{"formula": "NbMo", "case": "film, in (110) orientation,, around 9 angstroms thick, outermost niobium swapped out for tungsten", "xc": "HSE06", "calculated band gap [eV]": 0.00}
{"formula": "(10-10) hexagonal La3Pd2NiSn3 surface", "sg": "P-62m", "case": "13.1-Å-thick slab", "xc": "HSE12s", "calculated band gap [eV]": 0.00}
{"formula": "tetragonal Cs2MgPbP2", "sg": "P-4m2", "xc": "PBEsol", "calculated band gap [eV]": 0.00}
{"formula": "(100) tetragonal RhCo2Ni surface", "sg": "I4/mmm", "case": "7.1-Å-thick slab", "xc": "vdW-DF2", "calculated band gap [eV]": 0.00}
{"formula": "Sc2Ag2C", "case": "film, in (11-20) orientation,, ca. 10 Å thick, in the ordered crystal's own setting, outermost Sc sites occupied by Lu", "xc": "r2SCAN", "calculated band gap [eV]": 0.00}
{"formula": "Ti6Nb3Fe2Co", "sg": "Cmmm", "xc": "PBEsol+DMFT", "calculated band gap [eV]": 0.00}
{"formula": "(11-20) trigonal MgCuAs surface", "sg": "P3m1", "case": "4.1-Å-thick slab", "xc": "HSE06", "calculated band gap [eV]": 1.32}
{"formula": "(101) tetragonal Ti2Co surface", "sg": "I4/mmm", "case": "11.3-Å-thick slab", "measured": "bulk Ti2Co (Fd-3m): band gap = 0 eV (a metal, no gap)", "xc": "HSE06", "calculated band gap [eV]": 0.00}
{"formula": "CdZnS2", "sg": "Pmc21", "xc": "HISS", "calculated band gap [eV]": 3.10}
{"formula": "1T-tin disulfide", "measured": "band gap = 2.25 eV (2H polytype, hexagonal layered, single crystal, 300 K, FTIR optical absorption)", "xc": "HSE06+D3", "calculated band gap [eV]": 2.49}
{"formula": "(010) monoclinic LuH2O2Cl surface", "sg": "P21/m", "case": "5.2-Å-thick slab", "xc": "HSE06", "calculated band gap [eV]": 5.80}
{"formula": "(11-20) rhombohedral WRuNiSi3 surface", "sg": "R3m", "case": "7.8-Å-thick slab", "xc": "BEEF-vdW", "calculated band gap [eV]": 0.00}
{"formula": "(110) cubic Ba2CaFeO6 surface", "sg": "Fm-3m", "case": "11.5-Å-thick slab", "xc": "HSE06", "remark": "doubtful", "calculated band gap [eV]": 0.35}
{"formula": "Na3Sr3Sb2Bi", "case": "film, in (10-10) orientation,, ca. 14 Å thick, in the ordered crystal's own setting, outermost Sr sites occupied by Eu", "xc": "HSE06", "calculated band gap [eV]": 0.94}
{"formula": "Ni8Sb", "sg": "I4/mmm", "case": "(001) surface, 5.4 Å film", "xc": "r²SCAN+rVV10", "calculated band gap [eV]": 0.00}
{"formula": "(110) tetragonal Ca2LaZn3 surface", "sg": "P4/mmm", "case": "10.2-Å-thick slab", "xc": "HSE06", "calculated band gap [eV]": 0.00}
{"formula": "Ga3AlSb2As2", "sg": "Amm2", "xc": "HSE06", "calculated band gap [eV]": 0.62}
{"formula": "(010) orthorhombic Na2PtS2 surface", "sg": "Immm", "case": "9.9-Å-thick slab", "xc": "HSEsol", "calculated band gap [eV]": 0.77}
{"formula": "monoclinic cadmium cyanamide", "sg": "C2/m", "xc": "GLLB-SC", "calculated band gap [eV]": 3.99}
{"formula": "monoclinic YRuO4", "sg": "P21/c", "xc": "HSE06", "calculated band gap [eV]": 0.00}
{"formula": "monoclinic Ag7InSn2", "sg": "C2/m", "xc": "HSE06", "calculated band gap [eV]": 0.00}
{"formula": "monoclinic Sr5Si4", "sg": "C2/m", "xc": "PBEsol", "calculated band gap [eV]": 0.00}
{"formula": "AgInSe2", "sg": "Pna21", "case": "(100) surface, 14.6 Å film", "measured": "bulk AgInSe2 (chalcopyrite, I-42d): band gap = 1.24 eV (300 K)", "xc": "HSE06", "calculated band gap [eV]": 1.48}
{"formula": "(010) monoclinic Ga2AlB2P5 surface", "sg": "Cm", "case": "5.3-Å-thick slab", "xc": "r²SCAN+D4", "calculated band gap [eV]": 0.28}
{"formula": "(001) scheelite YLF surface", "case": "13.3-Å-thick slab", "measured": "bulk LiYF4 (scheelite, I41/a): band gap = 10.3 eV (single crystal)", "xc": "HSE06", "calculated band gap [eV]": 9.02}
{"formula": "monoclinic AlGaS2I2", "sg": "Pc", "xc": "DD-PBE0", "calculated band gap [eV]": 2.73}
{"formula": "tetragonal Sb2H8IBr", "sg": "P4mm", "xc": "rev-vdW-DF2", "calculated band gap [eV]": 2.77}
{"formula": "monoclinic Pb4Sn4S2TeSe5", "sg": "Pm", "xc": "HSE06", "calculated band gap [eV]": 0.42}
{"formula": "(110) tetragonal Fe2AlSi surface", "sg": "P4/mmm", "case": "3.9-Å-thick slab", "xc": "HSE06", "calculated band gap [eV]": 0.00}
{"formula": "Mn2Ga5", "case": "film, in (100) orientation,, around 9 angstroms thick, outermost gallium swapped out for aluminum", "xc": "PBEsol+DMFT", "calculated band gap [eV]": 0.00}
{"formula": "monoclinic SrAsH", "sg": "P21/m", "xc": "HSE06", "calculated band gap [eV]": 1.24}
{"formula": "monoclinic calcium orthovanadate", "sg": "C2/m", "measured": "Ca3V2O8 (R3c): optical gap = 3.5 eV (fundamental absorption boundary, optical absorption)", "xc": "HSE06", "calculated band gap [eV]": 5.14}